tetragonal SrInBi2 intermetallic (space group P4/nmm, #129), (100) slab / r2SCAN+rVV10 (remark: perhaps lowered by a distortion) / surface energy 0.42 J/m²
Sr3CuAu2 (space group Pnma), (001) surface / r2SCAN+rVV10 / surface energy 0.69 J/m²
hexagonal hafnium aluminum carbide (Hf4AlC3) (space group P63/mmc, #194), (10-11) slab / DFT-r2SCAN / surface energy 2.33 J/m²
galaxite (MnAl2O4), (100) slab / r2SCAN+U+rVV10 / semilocal electron affinity 1.46 eV / semilocal ionisation energy 5.11 eV
orthorhombic hafnium molybdenum silicide (HfMoSi) (space group Pnma, #62) / DFT-r2SCAN / surface energy of the lowest termination of the easiest face 2.51 J/m²
Sb2AsSe2 (space group C2/m), (20-1) surface / DFT-r2SCAN / surface energy 0.12 J/m²
calcite LuBO3 (space group R-3c, #167) / a search for surface states (r2SCAN) / calculated reach of empty surface states into the gap 0.28 eV / calculated reach of filled surface states into the gap 0.50 eV / calculated part of the gap that surface states fill 0.78 eV
Rb8Li8Mg7FeO16 (space group Cm) / DFT-r2SCAN / density 3.65 g/cm³ / energy above competing phases 47 meV/atom / cohesive energy 4.05 eV/atom
InGeTe3 (space group R-3) / r2SCAN+rVV10 / bulk modulus 27 GPa
NaInSnSe4 (space group I-4) / DD-r2SCANH with spin-orbit coupling / excess of the least direct gap over the band gap by DD-r2SCANH 0.00 eV
orthorhombic Y6RuZn5 intermetallic (space group Cmmm, #65) / DFT-r2SCAN / density 6.04 g/cm³ / energy above competing phases -13 meV/atom / cohesive energy 3.60 eV/atom / states at Fermi level 0.59 per eV per atom
RaSc2O4 (space group Pnma) / DFT-r2SCAN / density 6.48 g/cm³ / energy above competing phases 101 meV/atom / cohesive energy 6.42 eV/atom
HgNi2O4 (space group I41/amd) / r2SCAN+U+rVV10 / calculated least direct gap 0.59 eV
tetragonal BeCdSi2As4 (space group I-4, #82) / DD-RSH-CAM / calculated band gap by DD-RSH-CAM 1.79 eV
Pt3Sn2 (space group Cmcm) / DFT-r2SCAN / volume 18.9 Å³ per atom
tetragonal Hg2GeSiAs4 (space group I-4, #82) / r2SCAN+rVV10 / volume 24.4 Å³ per atom
monoclinic Sr2Zn2In intermetallic (space group C2/c, #15) / DFT-r2SCAN / density 5.07 g/cm³ / energy above competing phases 5 meV/atom / cohesive energy 2.15 eV/atom / states at Fermi level 0.43 per eV per atom
ScInN2 (space group Pmc21) / a search for surface states (r2SCAN) (remark: may differ on a face or cut of like energy) / calculated reach of empty surface states into the gap 0.24 eV / calculated reach of filled surface states into the gap 0.38 eV / calculated part of the gap that surface states fill 0.61 eV
orthorhombic chromium vanadium tungsten oxide (CrVW2O8) (space group Cmmm, #65) / r2SCAN+U / net magnetic moment 0.58 μB per atom
monoclinic lithium indium tungsten oxide (LiInW2O8) (space group C2/c, #15) / DFT-r2SCAN / volume 11.5 Å³ per atom [experiment: volume 11.47 Å³/atom (293 K, diffraction)]
trigonal gallium aluminum oxide (Ga2Al4O9) (space group P-3c1, #165) / DFT-HSE06 / calculated least direct gap 6.68 eV
Cu2GeTe2S (space group Imm2) / r2SCAN+rVV10 / elongation of the equilibrium shape 1.03 / flatness of the equilibrium shape 1.03 / share of the equilibrium shape on its main form of face 28 % / mean surface energy of the equilibrium shape 0.454 J/m² / formation energy of a 5 nm particle -0.073 eV per atom / sphericity of the equilibrium shape 0.91
orthorhombic lithium aluminum selenide (LiAlSe2) (space group Pna21, #33) / r2SCAN+rVV10 / density 3.47 g/cm³ / energy above competing phases -91 meV/atom / cohesive energy 3.94 eV/atom
monoclinic NiTeO4 (space group P21/c, #14) / r2SCAN+U+rVV10 (on a learned potential's structures, which DFT didn't relax again where its forces were small, with any size correction from that potential's own relaxations) (remark: here with no correction for the supercell's size) / migration barrier for O by vacancies along the easiest path 1.14 eV
β-CoSn3 / DFT-r2SCAN / formation energy 0.09 eV per atom
rhombohedral LaGaO3 (space group R-3c, #167) / r2SCAN+rVV10 / density 7.26 g/cm³ / cohesive energy 6.17 eV/atom [experiment: LaGaO3 (perovskite, Pnma): density 7.208 g/cm³ (from unit-cell volume)]
cubic calcium lead oxide (Ca6PbO8) (space group Fm-3m, #225) / DFT-r2SCAN / energy of a vacancy of O in a face 2.38 eV
CaRh4Ge6 (space group I-42m) / DFT-PBEsol / net magnetic moment 0.00 μB per atom
tetragonal scandium technetium silicide (Sc2TcSi2) (space group P4/mbm, #127), (221) slab / DFT-r2SCAN / work function 3.90 eV
Ba4Cu2O7 (space group Cmmm), (100) surface / DFT-r2SCAN / surface energy 0.46 J/m²
Sr2BiSbO6 (space group R-3) / DFT-r2SCAN / density 6.75 g/cm³ / energy above competing phases 19 meV/atom / cohesive energy 4.77 eV/atom
monoclinic Cu2GaAlSe2S2 (space group C2, #5) / DFT-HSE06 / calculated band gap 2.18 eV